Simulation summary

[DFT (PBE)] Mn5O8 in C2/m, monoclinic: lattice constant a = 9.834 Å, lattice constant b = 5.730 Å, lattice constant c = 4.921 Å [lab value: a = 10.372, b = 5.733, c = 4.86 Å (298 K, neutron powder diffraction, on the paper's own axes)]
[DFT (PBEsol)] AuScO2 in R-3m, rhombohedral, Pb at the Sc position, site fraction 1/7: lattice constant a = 3.281 Å, lattice constant c = 18.25 Å, mean distance from the doped site to its 6 nearest neighbours = 2.438 Å, change in volume per atom = 4.302 %
[DFT (PBE)] SiC7 in P-42m, under +0.8% of biaxial strain in the (001) plane: lattice constant a = 3.842 Å, lattice constant c = 3.797 Å
[DFT (PBE)] Al6P5As in Pmm2, orthorhombic: lattice constant a = 3.925 Å, lattice constant b = 11.78 Å, lattice constant c = 5.542 Å
[DFT (PBEsol)] pyrite-type platinum diphosphide: lattice constant a = 5.693 Å, density = 9.252 g/cm³, mean distance to the nearest neighbour = 2.254 Å, mean distance from P to its 4 nearest neighbours = 2.338 Å [lab value: a = 5.696 Å (pyrite type), density = 9.25 g/cm³ (pyrite)]
[DFT (PBEsol)] LaPd5 in P6/mmm: lattice constant a = 5.297 Å, lattice constant c = 4.422 Å [lab value: a = 5.3, c = 4.431 Å (diffraction)]
[DFT (PBEsol)] MgGaAlO4 in Imma, orthorhombic, Cu at the Mg position, site fraction 1/4: lattice constant a = 5.778 Å, lattice constant b = 5.866 Å, lattice constant c = 8.233 Å, mean distance from the doped site to its 4 nearest neighbours = 1.964 Å, change in volume per atom = -0.177 %
[DFT (PBEsol)] Ga2PAs in P3m1, trigonal, S at the P position, dopant: S, 25%: lattice constant a = 3.947 Å, lattice constant c = 6.397 Å, mean distance from the doped site to its 4 nearest neighbours = 2.461 Å, change in volume per atom = 1.202 %
[DFT (PBEsol)] Li2HCl in R-3m, rhombohedral: lattice constant a = 3.328 Å, lattice constant c = 15.94 Å, density = 1.641 g/cm³, mean distance to the nearest neighbour = 2.292 Å, shortest distance between two atoms = 2.243 Å
[DFT (PBEsol)] Sc2InGaO6 in R3, Sn substituting for Ga, 1 in 4: lattice constant a = 5.334 Å, lattice constant c = 14.26 Å, mean distance from the doped site to its 6 nearest neighbours = 2.136 Å, change in volume per atom = 2.534 %
[PBE+D3(BJ)] WSeTe in R3m, rhombohedral: lattice constant a = 3.393 Å, lattice constant c = 19.82 Å, density = 9.843 g/cm³, mean distance to the nearest neighbour = 2.603 Å, mean spacing of the layers = 6.605 Å
[DFT (PBEsol)] CuInSe2 in P3m1, Cd substituting for In, under +1% of biaxial strain in the (0001) plane (on the ordered crystal's own axes), 25% Cd: lattice constant a = 4.108 Å, lattice constant c = 6.706 Å, mean distance from the doped site to its 4 nearest neighbours = 2.647 Å, change in volume per atom = 0.379 %
[rev-vdW-DF2] TiMoSeTe3 in P3m1, trigonal, Br at the Te position (site 1 of 3), site fraction 1/12: lattice constant a = 3.528 Å, lattice constant c = 13.74 Å, mean distance from the doped site to its 3 nearest neighbours = 2.636 Å, change in volume per atom = -0.213 %
[DFT (PBE)] lithium zinc phosphide in F-43m, cubic: lattice constant a = 5.747 Å, density = 3.614 g/cm³, mean distance to the nearest neighbour = 2.489 Å, shortest distance between two atoms = 2.489 Å [lab value: a = 5.76 Å (filled zincblende)]
[r2SCAN meta-GGA] Ta2Nb2AsP3 in C2, Si substituting for P (next to 4 Nb and 2 Ta), 16.7% Si: lattice constant a = 4.775 Å, lattice constant b = 11.47 Å, lattice constant c = 4.775 Å, mean distance from the doped site to its 6 nearest neighbours = 2.597 Å, change in volume per atom = 0.715 %
[DFT (PBEsol)] Nb2WMo in Cmmm, orthorhombic: lattice constant a = 3.194 Å, lattice constant b = 4.542 Å, lattice constant c = 9.024 Å, density = 11.81 g/cm³, mean distance to the nearest neighbour = 2.759 Å, shortest distance between two atoms = 2.754 Å
[DFT (PBEsol)] Sr2HfTiO6 in I4/m, tetragonal: lattice constant a = 5.600 Å, lattice constant c = 8.042 Å, density = 6.551 g/cm³, mean distance to the nearest neighbour = 2.098 Å, mean distance from Sr to its 12 nearest neighbours = 2.822 Å
[DFT (PBE)] InGa6YN8 in P-42m, tetragonal, Si at the Ga position (site 1 of 3), site fraction 1/12: lattice constant a = 4.704 Å, lattice constant c = 9.375 Å, mean distance from the doped site to its 4 nearest neighbours = 1.808 Å, change in volume per atom = -0.418 %
[PBE+D3(BJ)] titanium disulphide in P-3m1, trigonal: lattice constant a = 3.357 Å, lattice constant c = 5.511 Å [lab value: a = 3.4 Å (powder X-ray diffraction)]
[DFT (PBEsol)] Hf3Nb5N8 in Pmm2, orthorhombic, C at the N position (site 2 of 4), site fraction 1/16: lattice constant a = 3.023 Å, lattice constant b = 10.92 Å, lattice constant c = 5.244 Å, mean distance from the doped site to its 6 nearest neighbours = 2.211 Å, change in volume per atom = 0.318 %
[DFT (PBEsol)] tetragonal spinel lithium zinc niobate, Ta at the Nb position, site fraction 1/4: lattice constant a = 6.066 Å, lattice constant c = 8.354 Å, mean distance from the doped site to its 6 nearest neighbours = 2.002 Å, change in volume per atom = 0.145 %
[DFT-LDA] Ga3AlAs2Sb2 in P3m1, Si substituting for Sb (site 2 of 2), 1 in 8: lattice constant a = 4.082 Å, lattice constant c = 13.57 Å, mean distance from the doped site to its 4 nearest neighbours = 2.372 Å, change in volume per atom = -2.068 %
[DFT (PBE)] K4ZnP2 in R-3m, rhombohedral: lattice constant a = 5.657 Å, lattice constant c = 26.27 Å [lab value: a = 5.664 Å (single crystal, single-crystal X-ray diffraction)]
[r2SCAN meta-GGA] HfTiNbN3 in C2, monoclinic: lattice constant a = 5.364 Å, lattice constant b = 9.419 Å, lattice constant c = 3.106 Å, density = 9.372 g/cm³, mean distance to the nearest neighbour = 2.166 Å, mean distance from Hf to its 6 nearest neighbours = 2.189 Å
[DFT (PBE)] Si2GeN4 in Imma, orthorhombic: lattice constant a = 5.623 Å, lattice constant b = 5.642 Å, lattice constant c = 7.966 Å
[DFT (PBEsol)] In4P3As in R-3m, rhombohedral: lattice constant a = 3.891 Å, lattice constant c = 38.26 Å
[DFT (PBEsol)] In2Ga3As5 in F222, orthorhombic, Sn at the Ga position (site 1 of 2), site fraction 1/9: lattice constant a = 5.872 Å, lattice constant b = 5.874 Å, lattice constant c = 29.48 Å, mean distance from the doped site to its 4 nearest neighbours = 2.657 Å, change in volume per atom = 2.509 %
[PBE+D3(BJ)] PtTe in R-3m, rhombohedral, Sb at the Te position, dopant: Sb, 25%: lattice constant a = 3.962 Å, lattice constant c = 19.61 Å, mean distance from the doped site to its 3 nearest neighbours = 2.598 Å, change in volume per atom = -0.489 %
[DFT (PBEsol)] Hf2ZrSe6, atomically thin sheet: lattice constant a = 6.443 Å, mean distance to the nearest neighbour = 2.659 Å, height between the outermost atoms = 3.148 Å, mean distance from Se to its 3 nearest neighbours = 2.663 Å
[r2SCAN meta-GGA] Hf3Zr2N5 in Immm: lattice constant a = 3.208 Å, lattice constant b = 4.541 Å, lattice constant c = 16.09 Å
[DFT (PBE)] Y3InN4 in R-3m, rhombohedral, biaxially strained by +1.2% in the (0001) plane ({111} in cubic notation): lattice constant a = 3.499 Å, lattice constant c = 32.94 Å
[DFT (PBE)] CdCr2S4 in I41/amd: lattice constant a = 7.295 Å, lattice constant c = 10.31 Å